Simulation summary

Q: What does SevenNet-l3i5 (machine-learned potential) give for Rb2NaAuO in P4/mmm?
A: The formation energy is -0.7 eV/atom.

Q: What does SevenNet-l3i5 (machine-learned potential) give for antiperovskite Y₃AlC?
A: The formation energy is -0.5 eV/atom.

Task: estimate the r²SCAN+D3(BJ)-ATM result for a 2D form of Y₂Te₂Se.
Answer: formation energy -1.7 eV/atom

Task: estimate the MS2 result for Na₂Bi₂S₃Te in Cm (remark: doubtful: it includes the strain energy of another functional's geometry).
Answer: formation energy -0.7 eV/atom

Q: What does r²SCAN give for TaMo2 in Fmmm?
A: The formation energy is -0.1 eV/atom.

Task: estimate the PBEsol result for a 2D form of Sb₂SeTe₂ (remark: doubtful: it includes the strain energy of another functional's geometry).
Answer: formation energy -0.1 eV/atom

Q: What does r²SCAN give for Sn2GeSiO8 in Pm (remark: doubtful: it includes the strain energy of another functional's geometry)?
A: The formation energy is -2.0 eV/atom.

Q: What does MACE-MPA-0 (machine-learned potential) give for calcite-type InBO3 in R-3c?
A: The formation energy is -2.2 eV/atom.

Q: What does PW91 give for MoWSi2C4 in P3m1 (1 + 1 superlattice)?
A: The formation energy is 0.2 eV/atom.

Task: estimate the PBEsol result for M'-YTaO₄.
Answer: formation energy -3.4 eV/atom
As measured, it has a formation enthalpy of -2067 kJ/mol (M' monoclinic, powder, 298 K, oxide melt solution calorimetry with literature oxide enthalpies).

Q: What does PBE give for MnFeNi in I4mm (remark: not the ground state; doubtful: the run may have ended in a false, metastable or unconverged electronic or spin state)?
A: The formation energy is 0.1 eV/atom.

Q: What does RPBE give for NiPtFe₂ in P4/mmm (1 + 1 superlattice) (remark: doubtful: it includes the strain energy of another functional's geometry)?
A: The formation energy is -0.1 eV/atom.